{"formula": "antiperovskite Ba3SnO", "sg": "Pm-3m", "xc": "DFT-r2SCAN", "frequency of the lowest Γ-point optical mode (negative values denote imaginary frequencies) [cm-1]": 44.60}
{"formula": "ScAl₂CrN", "sg": "P4/mmm, tetragonal", "case": "on the lattice of CrFe2ScN", "xc": "DFT-HSE06", "N(E) within ~0.4 eV of EF [states/eV per atom]": 0.353, "spin polarisation near the Fermi level [%]": 8.60, "highest spin moment of any atom [μB]": 3.049}
{"formula": "C54 titanium disilicide", "case": "-2.4% uniaxial strain along [100]", "xc": "DFT-r2SCAN", "average volume per atom [A^3/atom]": 14, "experiment": "unstrained TiSi2 (Fddd): volume = 14.14 Å³/atom (diffraction)"}
{"formula": "CuCs₅SbAs", "sg": "R3m, rhombohedral", "xc": "DFT-HSE06", "me* [m₀]": 0.21}
{"formula": "ordered HgS₀.₂₅Se₀.₂₅Te₀.₅", "sg": "I4̄2m, tetragonal", "xc": "DFT-HSE06", "formation energy [eV per atom]": -0.2}
{"formula": "MgLuNO", "sg": "P4/mmm, tetragonal", "case": "+3% biaxial strain in the (110) plane", "xc": "DFT-PBEsol", "remark": "doubtful: two programs disagree under PBEsol", "average ε∞": 7.268, "long-wavelength index of refraction (isotropic average)": 2.696}
{"formula": "La2Sc3P4As", "sg": "Imm2", "case": "+0.8% biaxial strain in the (010) plane", "xc": "AM05", "N(E) within ~0.2 eV of EF [states/eV per atom]": 0.129}
{"formula": "ordered HfPtSe₃.₅Te₀.₅", "sg": "P3m1, trigonal", "case": "at 8 GPa", "xc": "vdW-DF3-opt1", "remark": "without LO-TO splitting", "highest-frequency Γ mode without LO–TO splitting [cm-1]": 244}
{"formula": "Cd₃Be₃SeTe₅", "sg": "P3m1, trigonal", "xc": "DFT-PBEsol", "frequency of the lowest Γ-point optical mode (negative values denote imaginary frequencies) [cm-1]": 19.55}
{"formula": "ordered LuAl₀.₅In₀.₅O₃", "sg": "P2₁/c, monoclinic", "xc": "r²SCAN+rVV10", "average volume per atom [A^3/atom]": 11}
{"formula": "Pt₂Ni₃Co", "sg": "P3m1, trigonal", "xc": "PBEsol+DMFT", "calculated band gap [eV]": 0.0}
{"formula": "TiSi₃C₄", "sg": "Amm2, orthorhombic", "xc": "PET-OMat-S (machine-learned potential)", "average volume per atom [A^3/atom]": 11}
{"formula": "Al6As5Sb", "sg": "P-4m2", "xc": "r²SCAN+rVV10", "remark": "doubtful", "harmonic average of the effective mass of holes over crystal directions [m₀]": 0.299}
{"formula": "ordered In₀.₂₅Ga₀.₇₅P₀.₅As₀.₅", "sg": "R3m, rhombohedral", "case": "+1.12% shear strain between [0001] and [1-100]", "xc": "GFN1-xTB (tight binding)", "frequency of the lowest Γ-point optical mode (negative values denote imaginary frequencies) [cm-1]": 32.70}
{"formula": "FeGaLa₂O₆", "sg": "R3̄, rhombohedral", "xc": "DFT (LDA)", "remark": "not the ground state; doubtful: it includes the strain energy of another functional's geometry", "formation energy [eV per atom]": -2.8}
{"formula": "In₅PBi₂Sb₂", "sg": "R3m, rhombohedral", "xc": "DFT-r2SCAN", "remark": "without LO-TO splitting", "highest-frequency Γ mode without LO–TO splitting [cm-1]": 291}
{"formula": "RuMoZr", "sg": "I4mm, tetragonal", "case": "on the lattice of ZrTaRu", "xc": "DFT-HSE06", "calculated band gap [eV]": 0.0}
{"formula": "CrIr3", "sg": "Pm-3m", "xc": "SCAN+rVV10", "average volume per atom [A^3/atom]": 13}
{"formula": "AuCs₂Br", "sg": "Cmcm, orthorhombic", "xc": "DD-r²SCANH", "calculated band gap [eV]": 1.9}
{"formula": "AgCaSb", "sg": "P6₃mc, hexagonal", "xc": "DFT (LDA)", "elastic constant C44 [GPa]": 42.06, "VRH Poisson's ratio": 0.270, "longitudinal wave velocity of the polycrystalline aggregate [km/s]": 4.199, "transverse sound velocity vt of the polycrystalline aggregate [km/s]": 2.357, "elastic-constant Debye temperature TD [K]": 274.5}
{"formula": "RuHfZr₄", "sg": "P4/mmm, tetragonal", "xc": "DFT-PBEsol", "elastic constant C33 [GPa]": 147.3, "elastic constant C44 [GPa]": 65.64, "direction-averaged ωp [eV]": 4.521, "free-carrier plasma energy in the ab plane [eV]": 5.223, "c-axis Drude plasma frequency [eV]": 2.600, "mean ρ0 × λ over crystal directions [10⁻¹⁶ Ω m²]": 10.28}
{"formula": "TiSi₂C₃", "sg": "Pmm2, orthorhombic", "xc": "PET-MAD-S 1.6 (machine-learned potential)", "frequency of the lowest Γ-point optical mode (negative values denote imaginary frequencies) [cm-1]": 149.2, "Tr(κL)/3 at 300 K [W/(m K)]": 126.9, "κl,avg (300 K, no isotope scattering) [W/(m K)]": 142.0}
{"formula": "K2Ga2GeO6", "sg": "C2/m", "case": "at 9 GPa", "xc": "DFT-PBEsol", "calculated band gap [eV]": 3.9}
{"formula": "InAl3As4", "sg": "Pm", "xc": "DFT-PBEsol", "average volume per atom [A^3/atom]": 24}